According to DFT-PBEsol, a 2D sheet of Mo1 S3 Te1 W1 (remark: doubtful: the gap is so narrow that the bands may be crossed or inverted) has a calculated bandgap of 0.1 eV.

According to PBE+D3(BJ), monoclinic Hf1 S3 Se1 Zr1 (Pm) has a calculated bandgap of 0.6 eV.

At the DFT-PBEsol level, monoclinic B2 Mg1 S6 Sr2(100) (C2/m) (9.7 Å thick film) shows a calculated bandgap of 1.6 eV.

At the rev-vdW-DF2 level, orthorhombic Br2 Cl3 I1 Pb2 Rb2 (Pmm2) shows a calculated bandgap of 1.7 eV.

According to r2SCAN+rVV10, a sheet of NbWS2Te2 (Cm) (2 layers) has a calculated bandgap of 0.0 eV.

Experiment gives WSSe (P3m1) an optical gap of 1.9 eV (film, 1 layer, 0 K, photoluminescence). At the PBE0@PBE level, 2H-WSSe shows a calculated bandgap of 2.0 eV.

According to DFT-HSE06, rhombohedral Cl2 Li5 N1(11$\bar{2}$0) (R$\bar{3}$m) (7.2 Å thick film) has a calculated bandgap of 2.5 eV.

At the DFT-HSE06 level, a 2D sheet of O1-NiO$_2$ (P$\bar{3}$m1) (3-layer slab) shows a calculated bandgap of 2.4 eV.